| Crystal | Space group | Method | Remark | Result | experiment |
|---|---|---|---|---|---|
| HfWCN | P3m1 | PET-OMAD-S (machine-learned potential) | - | shear modulus (Hill average) 172.4 GPa; Young's modulus (Hill average) 430.6 GPa; elastic constant C11 523.8 GPa; elastic constant C12 140.4 GPa; elastic constant C13 154.6 GPa; elastic constant C33 639.7 GPa | - |
| YAgSn | P-62m | PET-OMAD-S (machine-learned potential) | - | shear modulus (Hill average) 39.94 GPa; Young's modulus (Hill average) 102.0 GPa; elastic constant C11 115.1 GPa; elastic constant C12 47.61 GPa; elastic constant C13 58.82 GPa; elastic constant C33 126.3 GPa | - |
| TaVO4 | P-42_1m | MACE-MPA-0 (machine-learned potential) | - | shear modulus (Hill average) 90.14 GPa; Young's modulus (Hill average) 234.9 GPa; elastic constant C11 256.8 GPa; elastic constant C12 172.7 GPa; elastic constant C13 140.5 GPa; elastic constant C33 379.0 GPa | - |
| Fe3Pt2Pd3Ag4 | P2/m | EAM (force field) | not the ground state | shear modulus (Hill average) 57.77 GPa; Young's modulus (Hill average) 155.9 GPa | - |
| SrCaO2 | R-3m | DFT-LDA | - | shear modulus (Hill average) 72.31 GPa; Young's modulus (Hill average) 179.2 GPa; elastic constant C11 204.1 GPa; elastic constant C12 65.87 GPa; elastic constant C13 71.31 GPa | - |
| C15 CaAl2 | - | MACE-MPA-0 (machine-learned potential) | - | shear modulus (Hill average) 41.02 GPa; Young's modulus (Hill average) 99.11 GPa; elastic constant C11 109.6 GPa; elastic constant C12 30.13 GPa; elastic constant C44 41.91 GPa; Poisson's ratio (Hill average) 0.208 | Young's modulus 85.5 GPa (nanoindentation), C11 97 GPa |
| SiC | P3m1 | GFN1-xTB (tight binding) | - | shear modulus (Hill average) 135.3 GPa; Young's modulus (Hill average) 332.4 GPa; elastic constant C11 403.1 GPa; elastic constant C12 120.6 GPa; elastic constant C13 83.95 GPa | SiC (phase not stated): shear modulus 192 GPa; SiC (α (mainly 6H), P63mc): Young's modulus 453 GPa (ceramic, hot-pressed, Al-based sintering aid, ultrasonic wave speeds) |
| cubic TiO2 | Fm-3m | DFT (PBEsol) | - | shear modulus (Hill average) 87.66 GPa; Young's modulus (Hill average) 237.3 GPa; elastic constant C11 634.5 GPa; elastic constant C12 88.49 GPa; elastic constant C44 30.74 GPa | TiO2 (phase not stated): shear modulus 112 GPa (298 K, isotropic average from single-crystal elastic constants), Young's modulus 280 GPa (typical, dense ceramic) |